Simulation summary

We ran r2SCAN+D3(BJ) on ordered HfSn₀.₅Ge₀.₅O₄ in C222 and found that its mean electronic relative permittivity is 3.866 and its long-wavelength refractive index (mean over directions) is 1.966. We ran GGA-PBEsol on ordered Cd₀.₈Zn₀.₂S in I-4m2 (remark: doubtful) and found that its mean electronic relative permittivity is 6.357 and its long-wavelength refractive index (mean over directions) is 2.521. We ran GGA-PBEsol on NO₃Sr₂Ta in Cmcm (-3.6% biaxial strain in the (010) plane, other dimensions held) (remark: doubtful) and found that its mean electronic relative permittivity is 6.049 and its long-wavelength refractive index (mean over directions) is 2.460. We ran GGA-PBEsol on Ba4RhAsBrCl in P2/m (remark: doubtful) and found that its mean electronic relative permittivity is 7.391 and its long-wavelength refractive index (mean over directions) is 2.719. We ran r2SCAN meta-GGA on ordered Cs₀.₅Na₀.₅MgP in P4mm and found that its mean electronic relative permittivity is 5.642 and its long-wavelength refractive index (mean over directions) is 2.375. We ran r2SCAN+D3(BJ) on ordered Cd₀.₅Zn₀.₅S in I-42d and found that its mean electronic relative permittivity is 5.494 and its long-wavelength refractive index (mean over directions) is 2.344. We ran GGA-PBEsol on ordered Ga₀.₂Al₀.₈As₀.₈Sb₀.₂ in Imm2 (remark: doubtful) and found that its mean electronic relative permittivity is 10.95, its mean lattice thermal conductivity at 300 K is 27.00 W/(m K), its mean lattice thermal conductivity at 300 K with a single isotope of each element is 27.26 W/(m K) and its long-wavelength refractive index (mean over directions) is 3.309. We ran GGA-PBEsol on Be2Sn2P3As in C2 (+2.4% biaxial strain in the (001) plane) (remark: doubtful) and found that its mean electronic relative permittivity is 12.08 and its long-wavelength refractive index (mean over directions) is 3.476. When the silver lead bromide AgPbBr₃ in Pm is calculated with GGA-PBEsol, the mean electronic relative permittivity is 4.679 and the long-wavelength refractive index (mean over directions) is 2.163. When bridgmanite (MgSiO3) in Pnma is calculated with SOGGA, the mean electronic relative permittivity is 3.388 and the long-wavelength refractive index (mean over directions) is 1.841. Experiment gives it a refractive index of 1.724 (orthorhombic perovskite, single crystal, at 589 nm, middle principal value). Experiment gives MgSiO3 (Pbca) an electronic permittivity of 2.66 (along c, 60 K, polarised infrared reflectance). When AlBBa₂MgO₆ in R3m is calculated with r2SCAN meta-GGA, the mean electronic relative permittivity is 3.382 and the long-wavelength refractive index (mean over directions) is 1.839. When the scandium tungsten nitride ScWN₃ in Ama2 (on the lattice of YWN3) is calculated with GGA-PBEsol (remark: doubtful), the mean electronic relative permittivity is 8.183 and the long-wavelength refractive index (mean over directions) is 2.861.